K2NiF4-type Ba2SnO4, gold-on-tin substitution (AuSn), 1 out of 5 by PBE0 (remark: doubtful) -> theoretical widest gap near the Fermi level 2.185 eV
SrAl4O7 (C2/c), sodium-on-strontium substitution (NaSr), 1 out of 4 by DD-RSH-CAM (remark: doubtful) -> theoretical widest gap near the Fermi level 5.198 eV; vs experiment: SrAl4O7 (C2/c): optical gap 5.11 eV (powder, doped with 15% Dy3+, combustion synthesis, UV absorption)
InGaB2N4 (I-42m), neutral gallium-on-boron antisite (GaB), 72-atom simulation cell by HSE06 -> theoretical widest gap near the Fermi level 3.302 eV, theoretical gap between filled and empty levels 3.302 eV
FeSb4 (C2), ruthenium-on-iron substitution (RuFe), 1 out of 6 by B3LYP+SOC (remark: doubtful: the step to a band edge, which was taken from another method's bands, may not hold here) -> theoretical widest gap near the Fermi level 1.173 eV, theoretical gap between filled and empty levels 1.173 eV
In3PAsSb (P-4m2) by r²SCAN0 -> theoretical widest gap near the Fermi level 1.054 eV, theoretical gap between filled and empty levels 1.054 eV
LiNbO3-type MgTiO3 (R3c), W substituting for Mg, 1 in 8 by DD-RSH-CAM -> theoretical widest gap near the Fermi level 3.031 eV, theoretical gap between filled and empty levels 2.974 eV, net spin moment of the cell 2 μB; vs experiment: undoped MgTiO3 (R-3): band gap 3.7 eV (298 K)
Zn2GeSi2O8 (P-1), neutral oxygen vacancy (VO) (site 4 of 4), 26-atom simulation cell by PBEsol (remark: doubtful: it relaxed to a cell whose proportions differ from the given one's by over 8%) -> theoretical widest gap near the Fermi level 2.033 eV, theoretical gap between filled and empty levels 2.033 eV
Lu2TiO5 (C2/c) by HSE06 -> theoretical widest gap near the Fermi level 4.670 eV, theoretical gap between filled and empty levels 4.670 eV
gamma-Ni2SiO4 by HSE06 -> theoretical widest gap near the Fermi level 4.652 eV, theoretical gap between filled and empty levels 4.652 eV, largest spin moment on one atom 1.742 μB; vs experiment: Ni2SiO4 (Pnma): ordered moment 2.08 μB (for Ni, 2 K, neutron powder diffraction)
HfGeO4 (P4/nbm), neutral germanium vacancy (VGe), 48-atom simulation cell by B1WC (remark: doubtful: a hybrid seldom loses a moment, so this one has probably kept a false state from its start) -> theoretical widest gap near the Fermi level 4.446 eV, theoretical gap between filled and empty levels 1.087 eV, net spin moment of the cell 0.000 μB, largest spin moment on one atom 0.000 μB
In2GaSe3 (C2/m) by HSE06+D3(BJ) -> theoretical widest gap near the Fermi level 1.696 eV, theoretical gap between filled and empty levels 1.696 eV
orthorhombic-II HfO2 by evGW0@r²SCAN -> theoretical widest gap near the Fermi level 4.990 eV, theoretical gap between filled and empty levels 4.990 eV; vs experiment: HfO2 (phase not stated): band gap 6.0 eV (gate oxide)
Cd3O2S (Cc), selenium-on-sulfur substitution (SeS), 1 out of 6 by r2SCAN -> theoretical widest gap near the Fermi level 0.368 eV, theoretical gap between filled and empty levels 0.368 eV
RbSbS2 (P-1), nitrogen-on-sulfur substitution (NS) (site 4 of 4), 1 out of 16 by HSE06 -> theoretical widest gap near the Fermi level 1.369 eV, theoretical gap between filled and empty levels 1.131 eV, net spin moment of the cell 1 μB, largest spin moment on one atom 0.423 μB
In3Ga3Al2As8 (R3m), neutral indium-on-gallium antisite (InGa) (site 1 of 3), 64-atom simulation cell by HSE06 -> theoretical widest gap near the Fermi level 0.805 eV, theoretical gap between filled and empty levels 0.805 eV
orpiment (As2S3) by DD-PBE0 -> theoretical widest gap near the Fermi level 2.709 eV, theoretical gap between filled and empty levels 2.709 eV; vs experiment: band gap 2.5 eV (monoclinic)
SnGe3Si10 (Cm) by HSE06 -> theoretical widest gap near the Fermi level 0.802 eV, theoretical gap between filled and empty levels 0.802 eV
Y3BiO7 (Cmcm), S substituting for O (site 3 of 4), 1 in 28 by HSE06 -> theoretical widest gap near the Fermi level 2.518 eV, theoretical gap between filled and empty levels 2.518 eV
Mg3N2 (Ia-3), Ge substituting for N (site 2 of 2), 1 in 16 by GW (G0W0 from r²SCAN) (remark: doubtful) -> theoretical widest gap near the Fermi level 1.078 eV; vs experiment: undoped Mg3N2 (Ia-3): band gap 2.8 eV
double perovskite Sr2AlTaO6 (Fm-3m) by HSE06 -> theoretical widest gap near the Fermi level 5.180 eV, theoretical gap between filled and empty levels 5.180 eV
Ga3NP2 (R3) by PBEsol0 -> theoretical widest gap near the Fermi level 0.909 eV, theoretical gap between filled and empty levels 0.909 eV
Pb4Sn2S3Te3 (P3m1), gallium-on-tin substitution (GaSn) (next to 3 S and 3 Te), 1 out of 6 by SCAN+rVV10 (remark: doubtful: the moment doesn't fit the electron count, so bands are partly filled on this k-mesh) -> theoretical widest gap near the Fermi level 0.241 eV, theoretical gap between filled and empty levels 0.000 eV
gamma-Ba4Ta2O9 (P6_3/m) by GW (G0W0 from r²SCAN) -> theoretical widest gap near the Fermi level 5.654 eV, theoretical gap between filled and empty levels 5.654 eV
TiSi3O8 (Pmmm), neutral O vacancy (site 2 of 4), 36-atom cell by PBEsol -> theoretical widest gap near the Fermi level 0.443 eV, theoretical gap between filled and empty levels 0.000 eV